With DFT-HSE06, we obtain for a (001)-oriented surface of orthorhombic NiFe5Hf6 (Immm, no. 71) (slab thickness = 13.2 Å) a theoretical band gap of 0.00 eV.

With HSEsol, we obtain for monoclinic KMnF3 (potassium manganese trifluoride) (P2_1/m, no. 11) (remark: not the ground state) a theoretical band gap of 3.74 eV.

Calculations on a (311)-oriented surface of L12 Ir3Ti (Pm-3m, no. 221) (slab thickness = 3.5 Å) with vdW-DF-C09 yield a theoretical band gap of 0.00 eV.

Calculations on a (010)-oriented surface of orthorhombic BiPbFr (Imm2, no. 44) (slab thickness = 7.2 Å) with DFT-HSE06 yield a theoretical band gap of 1.34 eV.

Calculations on a (101)-oriented surface of tetragonal ZnBaSe2 (P4_2/m, no. 84) (slab thickness = 8.5 Å) with HSE03+SOC yield a theoretical band gap of 2.87 eV.

Calculations on rhombohedral TiWHf2C4 (R3m, no. 160) with DFT-HSE06 yield a theoretical band gap of 0.00 eV.

Calculations on trigonal CuNi2Ru2 (P-3m1, no. 164) with DFT-HSE06 yield a theoretical band gap of 0.00 eV.

With DFT-PBEsol, we obtain for a (001)-oriented surface of orthorhombic Al3Ir (Cmcm, no. 63) (slab thickness = 16.9 Å) a theoretical band gap of 0.00 eV.

With DFT-PBEsol, we obtain for ScNiGe (Pnma) a theoretical band gap of 0.00 eV.

Calculations on Nb3Ga2C (P4132) with DFT-HSE06 yield a theoretical band gap of 0.00 eV.

With r2SCAN+D3(BJ)-ATM, we obtain for a (10-10)-oriented surface of trigonal Y3Sb2Te (P-3m1, no. 164) (slab thickness = 11.2 Å) a theoretical band gap of 0.00 eV.

Calculations on orthorhombic HfInAgS3 (Cmcm, no. 63) with DFT-HSE06 yield a theoretical band gap of 1.28 eV.

With DFT-HSE06, we obtain for a (110) slab of MnSc2Mg2S6 (~10 Å thick, indexed on the ordered crystal's axes, outermost S replaced by Te) a theoretical band gap of 2.08 eV.

With HSE12, we obtain for a (101)-oriented surface of α-copper(I) tetrabromoaluminate (P-42c, no. 112) (slab thickness = 15.0 Å) a theoretical band gap of 4.57 eV. As measured, bulk CuAlBr4 (P-42c) has an optical gap of 4.39 eV (powder, diffuse reflectance onset).

With DFT-r2SCAN, we obtain for a (010)-oriented surface of orthorhombic Ga5Co2La (Immm, no. 71) (slab thickness = 10.2 Å) a theoretical band gap of 0.00 eV.

With HISS, we obtain for orthorhombic Al4RuOs (Pmc2_1, no. 26) a theoretical band gap of 0.00 eV.

With HSE12s, we obtain for a (110)-oriented surface of tetragonal Al2Ag2Sr (P4/nmm, no. 129) (slab thickness = 4.4 Å) a theoretical band gap of 0.00 eV.

Calculations on a (0001) film of TaRu3 (about 9 Å thick) with DFT-HSE06 yield a theoretical band gap of 0.00 eV.

With HISS, we obtain for a (001)-oriented surface of B19 RhMo (Pmma, no. 51) (slab thickness = 19.1 Å) a theoretical band gap of 0.00 eV. Measurements on bulk RhMo (phase not stated) find a band gap of 0 eV (a metal, no gap).

With HSE12, we obtain for a (010)-oriented surface of monoclinic ZnCu2SiO4 (C2/m, no. 12) (slab thickness = 5.6 Å) a theoretical band gap of 3.31 eV.

With DFT-HSE06, we obtain for SrCaWO5 (P1) a theoretical band gap of 4.72 eV.

With r2SCAN+D3(BJ), we obtain for a (10-10)-oriented surface of hexagonal YSeF (yttrium fluoroselenide) (P6_3/mmc, no. 194) (slab thickness = 3.5 Å) a theoretical band gap of 2.51 eV.

With OFR2, we obtain for rhombohedral Ni8SiGe7 (R3, no. 146) a theoretical band gap of 0.00 eV.

Calculations on triclinic In3AlGa2N6 (P1, no. 1) with evGW@r2SCAN yield a theoretical band gap of 1.67 eV.

Calculations on a (10-10) slab of Pt2Fe (roughly 13 Å in thickness, outermost Fe sites occupied by Mn) with DFT-HSE06 yield a theoretical band gap of 0.00 eV.

Calculations on a (11-20)-oriented surface of rhombohedral AlZn3Sc4 (R-3m, no. 166) (slab thickness = 4.7 Å) with DFT-r2SCAN yield a theoretical band gap of 0.00 eV.

Calculations on monoclinic SbTeSe (C2/m, no. 12) with mTASK yield a theoretical band gap of 0.64 eV.

With MN12-SX, we obtain for monoclinic Zn3SiGe2P6 (C2, no. 5) a theoretical band gap of 0.84 eV.

With HSE06+D3, we obtain for a sheet of PtSSe (Cm) (1 layer) a theoretical band gap of 2.33 eV.

Calculations on Ir8Co (I4/mmm) with HISS yield a theoretical band gap of 0.00 eV.

Calculations on a (100)-oriented surface of tetragonal NbTi2Ge2 (P4/mbm, no. 127) (slab thickness = 10.2 Å) with DFT (LDA) yield a theoretical band gap of 0.00 eV.

Calculations on a (010)-oriented surface of orthorhombic RhAsTe (Pca2_1, no. 29) (slab thickness = 12.3 Å) with BEEF-vdW yield a theoretical band gap of 0.30 eV.